First-principles data

AuCuZn (P3m1) was studied in MACE-MPA-0 (machine-learned potential) (remark: without LO-TO splitting), where its top zone-centre optical mode equals 189 cm⁻¹. Mg2Sn4Se5Te (P3m1) was studied in MACE-MPA-0 (machine-learned potential), where its lowest optical phonon frequency at Γ (imaginary shown as negative) equals 28.56 cm⁻¹. Within r²SCAN, InGaY2N4 (R3m) (+3.6% uniaxial strain along [11-20], other dimensions held) (remark: without LO-TO splitting) is found to have a top zone-centre optical mode of 641 cm⁻¹. Within r²SCAN, La2Cu2Al5Ga (Amm2) is found to have a density of states within about 0.4 eV of the Fermi energy of 0.292 states/eV per atom, a Hill shear modulus of 59.16 GPa, a Hill Young's modulus EH of 144.7 GPa, an ω_max(Γ) of the simulation cell of 332.5 cm⁻¹, a ΔH_mix relative to LaCuGa3 (I4mm) and LaCuAl3 (I4mm) of -22.35 meV per atom and a Poisson's ratio (Voigt–Reuss–Hill average) of 0.223. Y5Mg (P-6m2) was studied in GGA-PBEsol, where its theoretical Eg equals 0.00 eV. Within r²SCAN, dicadmium stannate (C2/m) (remark: without LO-TO splitting) is found to have a top zone-centre optical mode of 650 cm⁻¹. AgSn2Sb (R3m) was studied in GGA-PBEsol, where its E_f equals 0.07 eV atom⁻¹. PtB2 (Pmmn) was studied in rSCAN, where its average volume per atom equals 10.0 Å³ per atom. Within rMS-RPBEl, PdNiCuIn (I-4m2) is found to have an average volume per atom of 14.2 Å³ per atom. Nb3MoS5Se3 (P3m1) was studied in rVV10, where its C33 equals 57.77 GPa, its C44 equals 6.00 GPa and its Poisson's ratio (Voigt–Reuss–Hill average) equals 0.305. Na2MgSnSe4 (I-4) (at 1 gigapascals) was studied in r²SCAN, where its average volume per atom equals 27.8 Å³ per atom. Hf2TiC2 (R-3m) was studied in LDA, where its density of states within about 0.2 eV of the Fermi energy equals 0.390 states/eV per atom. Within r²SCAN, B4P2AsSb (Pmm2) is found to have a CBM effective mass of 0.30 m₀. Mg2Sc2MoWO8 (C2/m) (at 15 gigapascals) was studied in r2SCAN+D3(BJ)-ATM (remark: not the ground state), where its largest local spin magnetic moment μ_spin equals 1.390 μB. Na2BrCl (P4/mmm) (1 + 1 superlattice) was studied in r²SCAN, where its average volume per atom equals 24.0 Å³ per atom. Mg4Se3Te (Cm) was studied in PBEsol0, where its theoretical Eg equals 3.49 eV. Within DD-RSH-CAM, orthorhombic perovskite lanthanum gallium oxide is found to have a theoretical minimum direct energy gap of 6.849 eV. In experiments on LaGaO3 (Pnma), the band gap is 4.4 eV (orthorhombic perovskite). Within PBEsol+SOC, ZrCo2As2 (I4/mmm) is found to have a net magnetization of 0.23 μB/atom. Within PET-OMAD-S (machine-learned potential), Hg5S4Se (I-4) is found to have an average volume per atom of 26.0 Å³ per atom. InAl3Ga2N6 (Cm) (+3% equibiaxial strain in (001)) was studied in GGA-PBEsol, where its average volume per atom equals 12.0 Å³ per atom. Within BLYP, BeMg3Se2Te2 (Pmm2) is found to have a theoretical Eg of 2.16 eV. Within r²SCAN, NiAs-type scandium monotelluride (+3% [11-20] uniaxial strain, lateral dimensions fixed) is found to have a lowest optical phonon frequency at Γ (imaginary shown as negative) of 113.6 cm⁻¹. Ge2Sc2Se5 (R3m) was studied in rVV10, where its density of states within about 0.2 eV of the Fermi energy equals 0.209 states/eV per atom, its Hill shear modulus equals 18.31 GPa, its Hill Young's modulus EH equals 46.53 GPa, its C11 equals 83.81 GPa, its C12 equals 25.92 GPa and its C13 equals 17.73 GPa. Within r²SCAN, Cs4Pt2S2TeSe (Cm) (remark: without LO-TO splitting) is found to have a top zone-centre optical mode of 304 cm⁻¹. Within PET-OMat-S (machine-learned potential), Ag2GeSTe2 (P3m1) is found to have a lowest optical phonon frequency at Γ (imaginary shown as negative) of -54.81 cm⁻¹. CoSi (C2/m) was studied in GGA-PBEsol, where its compression modulus equals 232 GPa. When CoSi (P213) is measured, the bulk modulus is 207 GPa. FeBe3 (P4/mmm) (under uniaxial strain of +1.6% in the [110] direction) was studied in HSE (remark: not the ground state; doubtful: it relaxed to a cell whose proportions differ from the given one's by over 8%), where its average volume per atom equals 8.8 Å³ per atom. TiGeSi (Cmmm) (using the WGeSi cell parameters) was studied in WC, where its density of states within about 0.2 eV of the Fermi energy equals 0.828 states/eV per atom. MoSiGe (P3212) (+0.75% equibiaxial strain in (0001)) was studied in HSE, where its lowest optical phonon frequency at Γ (imaginary shown as negative) equals 155.7 cm⁻¹. Mn4Zn3GaSi4 (Amm2) (on the lattice of Mn4Zn3GaGe4) was studied in r²SCAN, where its net magnetization equals 0.81 μB/atom. CsNa2LaCl6 (R3) (using the CsNa2YCl6 cell parameters) was studied in GGA-PBEsol (remark: without LO-TO splitting), where its top zone-centre optical mode equals 251 cm⁻¹. Within GGA-PBEsol, InGaAlN3 (Cm) (remark: without LO-TO splitting) is found to have a top zone-centre optical mode of 690 cm⁻¹.